First-principles data

| Crystal | Space group | Method | Result | measured |
|---|---|---|---|---|
| Pt5SiSb | P4/mmm | r2SCAN meta-GGA | density 16.55 g/cm^3; E_coh 5.53 eV per atom; density of states at the Fermi level 0.43 per eV per atom | - |
| K(HF)2(BF4) | C2/c | r2SCAN+rVV10 | density 2.20 g/cm^3; E_coh 4.34 eV per atom | - |
| CaAg2 | Imma | r2SCAN meta-GGA | ΔH_f -0.28 eV per atom | formation enthalpy = -72.31 kJ/mol (KHg2 type, solution calorimetry) |
| SrIr3Ga2 | P6/mmm | DFT (PBEsol) | density 12.74 g/cm^3; density of states at the Fermi level 0.59 per eV per atom | - |
| LaNi4Sn2 | I4/mcm | r2SCAN+rVV10 | V/N 16.5 A^3/atom | - |
| KY2CuS4 | Cmcm | HSE06 hybrid DFT | calculated direct gap E_g^dir 2.14 eV; density 3.71 g/cm^3; energy relative to competing phases -15 meV per atom | - |
| LiNiNbO4 | C2/m | r2SCAN+U | ΔH_f -2.36 eV per atom | - |
| K2AgCuO4 | Amm2 | r2SCAN+rVV10 | calculated E_g 1.18 eV | - |
| Pb2O3 (010) | Pmn21 | r2SCAN+rVV10 | E_vac − E_VBM (semilocal DFT) 5.14 eV; semilocal EA 3.82 eV | - |
| Ar2SrMoF6 | Fm-3m | r2SCAN+U | V/N 17.4 A^3/atom | - |
| LaRuSi | P4/nmm | r2SCAN meta-GGA | ΔH_f -0.85 eV per atom | - |
| NaAlCrF6 | C2/c | r2SCAN+U | calculated direct gap E_g^dir 2.13 eV | - |
| CoFe3Se4 | P-42m | r2SCAN meta-GGA | net magnetic moment μ 0.12 μB per atom | - |
| BaTiFeAs2 | I-4m2 | r2SCAN meta-GGA | density 5.81 g/cm^3; energy relative to competing phases 7 meV per atom; E_coh 4.38 eV per atom; density of states at the Fermi level 0.35 per eV per atom | - |
| MnRe2O8 | P-3m1 | r2SCAN+rVV10 | net magnetic moment μ 0.00 μB per atom | - |
| GaGeTe | P-3m1 | r2SCAN+rVV10 | density 5.39 g/cm^3; energy relative to competing phases -2 meV per atom; E_coh 3.48 eV per atom | GaGeTe (rhombohedral, R-3m): density = 5.3 g/cm³ (directly measured, below X-ray density) |
| AlAsO3 | R-3 | HSE06 hybrid DFT | calculated E_g 5.13 eV | - |
| CaMo2B6 | P6/mmm | DFT (PBE) | modulus of elasticity in shear 156.2 GPa; Young's modulus of elasticity 377 GPa | - |
| CsTl4F5 | R-3m | HSE06 hybrid DFT | calculated E_g 3.64 eV | - |
| W3Mo2Se6Cl6 | P31m | r2SCAN+rVV10 | net magnetic moment μ 0.35 μB per atom | - |
| K2PbF6 | P-3m1 | r2SCAN meta-GGA | net magnetic moment μ 0.00 μB per atom | - |
| Fe2N | P-1 | r2SCAN meta-GGA | site magnetic moment (max.) 2.90 Bohr magnetons; μ_0M_s 1.19 T; spin polarization ratio at the Fermi energy (absolute value) 33 %; min(E_non-FM) − E_FM -45.8 meV per magnetic atom | Fe2N (Pbcn): ordered moment = 0.06 μB (for Fe, average moment per Fe); Fe2N (ζ, Pbcn): saturation moment per atom = 0.033 μB |
| AgTcF7 | P-1 | r2SCAN+rVV10 | calculated E_g 0.48 eV | - |
| Ca2CdAs2 | Cmc21 | HSEsol | V/N 24.8 A^3/atom | volume = 25.44 Å³/atom (296 K, diffraction) |
| Li8Be3Ge4O15 | Cmc21 | r2SCANh | calculated E_g 6.82 eV | - |
| (SO2)(SOF2) | P-1 | r2SCAN+D4 | density 2.08 g/cm^3 | - |
| RbICl2 | R-3m | derived from r2SCAN and from the RPA on the volume (on PBEsol's orbitals) | RPA contraction 3.6 % | - |
| Ni2In-type MnPtGa | - | DFT (PBE) | calculated E_g 0.00 eV | - |
| Ba2TiReO6 | R-3m | r2SCAN meta-GGA | site magnetic moment (max.) 1.18 Bohr magnetons; spin polarization ratio at the Fermi energy (absolute value) 0.0 % | - |
| Ba3Ir2O9 | R-3m | DFT (PBE) | net magnetic moment μ 0.00 μB per atom | - |
| Ag2CrO4 | Fd-3m | r2SCAN+U | V/N 13.0 A^3/atom | Ag2CrO4 (Pnma): volume = 13.99 Å³/atom (diffraction) |
| LuInF4 | P21/m | the learned potential PET-MAD, at its own relaxed structure and not DFT's | relaxed volume (MLIP only) 17.80 A^3/atom; formation energy from geometry optimization with a machine learning interatomic potential alone -3.506 eV per atom; energy above hull after MLIP-only relaxation 61 meV per atom | - |